Crystal; Space group; Case; Theory; Remark; Result; experiment
CsTmCoS₃; Cmcm; -; r²SCAN+DMFT at 600 K with no U on the anions, paramagnetic, at long wavelengths; -; n(ω→0) from DMFT 2.30; -
CaAlO(BO₃); Pccn; -; r2SCAN meta-GGA; -; "modulus of rigidity (G) 28 GPa; Young's modulus (Y) 77 GPa"; -
Al₃Si₂; R-3m; -; r2SCAN meta-GGA; -; volume per atom 14.9 Å³/atom; -
MnCoGe; Ima2; -; r2SCAN meta-GGA; -; "modulus of rigidity (G) 69 GPa; Young's modulus (Y) 179 GPa"; -
Ta₄C₃; C2/m; -; r2SCAN meta-GGA; -; "mass density 14.61 g/cm3; formation energy ΔEcp relative to the most competing phases 22 meV per atom; atomization energy per atom 8.46 eV per atom; D(EF) 0.35 per eV per atom"; -
Zn₂TeO₅; Cmcm; -; r2SCAN meta-GGA; -; "mass density 5.70 g/cm3; formation energy ΔEcp relative to the most competing phases 46 meV per atom; atomization energy per atom 3.77 eV per atom"; -
orthorhombic SnSe; Pnma; -; Boltzmann equation in r²SCAN+rVV10; -; "off-diagonal fraction κOD/κL at 300 K (BTE, r2SCAN) 4.00 %; lattice thermal conductivity along the least conductive direction at 300 K (BTE, r2SCAN) 0.94 W m⁻¹ K⁻¹; mean relative spectral width of the phonon modes at 300 K from Boltzmann transport theory at the r²SCAN level 1.80 %; Tr(κL)/3 at 300 K from DFT (r2SCAN) and the Boltzmann transport equation 1.75 W m⁻¹ K⁻¹"; thermal conductivity = 0.65 W/(m K) (polycrystal, 300 K, total)
V4S7; P-3; (0001) surface; r2SCAN meta-GGA; -; surface energy σ 0.36 J/m^2; -
NaAlSn₅; P1; -; r²SCAN+rVV10; -; "modulus of rigidity (G) 22 GPa; Young's modulus (Y) 56 GPa"; -
ZnGa₂GeP₄; I-42m; -; r2SCAN meta-GGA; -; bulk modulus 86 GPa; -
GaO; Amm2; -; r2SCAN meta-GGA; -; formation energy from the elements -1.68 eV per atom; -
(111)-oriented Re₃Ni surface; Pm-3m; NM calculation; DFT (PBEsol); -; E_vac − EF 5.43 eV; -
ScNiH₆; R-3m; -; r2SCAN meta-GGA; -; "mass density 3.47 g/cm3; formation energy ΔEcp relative to the most competing phases 161 meV per atom; atomization energy per atom 3.02 eV per atom; D(EF) 0.20 per eV per atom"; -
Ni(ClO₄)₂; Pa-3; -; r²SCAN+U; -; volume per atom 11.5 Å³/atom; -
AlTiBO₅; Pnma; temperature: 300; Boltzmann equation in PET-MAD, on a structure that the potential relaxed and DFT didn't; -; "coherence fraction κC/κL at 300 K (MLIP, BTE) 21.00 %; relative contribution of four-phonon processes to the scattering of heat-carrying modes at 300 K, from the Boltzmann transport equation with a machine-learned potential 9.0 %; MLIP-BTE mean free path Λ50 at 50% thermal conductivity accumulation at 300 K 3.8 nm; κL along a at 300 K (MLIP, BTE) 2.32 W m⁻¹ K⁻¹; bb component of the lattice thermal conductivity tensor at 300 K (BTE with MLIP force constants) 5.75 W m⁻¹ K⁻¹; κL along c at 300 K (MLIP-BTE) 1.77 W m⁻¹ K⁻¹"; -
Mn2Fe3Al3; C2/m; -; r2SCAN meta-GGA; -; "mass density 5.81 g/cm3; formation energy ΔEcp relative to the most competing phases 55 meV per atom; atomization energy per atom 4.11 eV per atom; D(EF) 0.52 per eV per atom"; -
Ba₃Bi₂TeO₉; P-3c1; -; HSE06 hybrid DFT; -; calculated lowest direct bandgap 3.26 eV; -
(103)-oriented CaAu₂Ga₈ surface; I4/mmm; -; DFT (PBEsol); -; surface energy σ 0.78 J/m^2; -
BeCdSn₂P₄; I-4; -; r2SCAN meta-GGA; -; "mass density 4.44 g/cm3; formation energy ΔEcp relative to the most competing phases 28 meV per atom; atomization energy per atom 3.33 eV per atom"; -
SmS2; C2/m; -; HSE06 hybrid DFT; 4f levels left out; calculated lowest direct bandgap 3.02 eV; -
Gd3NiSb3; Imm2; -; HSE06 hybrid DFT; -; calculated electronic band gap 0.00 eV; -
Ruddlesden-Popper Ca₂MnO₄; I4₁/acd; -; r²SCAN+U; -; bulk modulus 156 GPa; -
CuSnNb₃S₆; P6₃; -; r2SCAN meta-GGA; -; volume per atom 19.6 Å³/atom; -
BaMg₂WN₄; P3₁21; -; DD-RSH-CAM with spin-orbit coupling; -; calculated difference between the lowest direct and fundamental band gaps (E_dir − Eg) in DD-RSH-CAM 0.17 eV; -
NaBiSiS₄; P4/nnc; -; r2SCAN meta-GGA; -; volume per atom 27.3 Å³/atom; -
ScPt2In; Fm-3m; -; DFT (PBEsol); -; "mass density 13.27 g/cm3; formation energy ΔEcp relative to the most competing phases 20 meV per atom; D(EF) 0.45 per eV per atom"; -
Mn₂Ga₂S₅; P-3m1; -; HSE06 hybrid DFT; -; calculated electronic band gap 1.53 eV; band gap = 1.58 eV (powder, diffuse reflectance)
half-Heusler HfPdSn; F-43m; -; r2SCAN meta-GGA; -; volume per atom 21.1 Å³/atom; volume = 20.83 Å³/atom (diffraction)
Cd4SeS3; I-42m; -; an optimally tuned hybrid with spin-orbit coupling; -; calculated electronic band gap 2.35 eV; -
SrB6O4N4; C2/c; -; HSE06 hybrid DFT; -; volume per atom 10.8 Å³/atom; -
Mg₂ZnO₃; P-3m1; -; HSE06 hybrid DFT; -; volume per atom 9.4 Å³/atom; -
MgCrV(PO₄)₂F₂; P-1; -; r²SCAN+U; -; "mass density 3.39 g/cm3; formation energy ΔEcp relative to the most competing phases 39 meV per atom"; -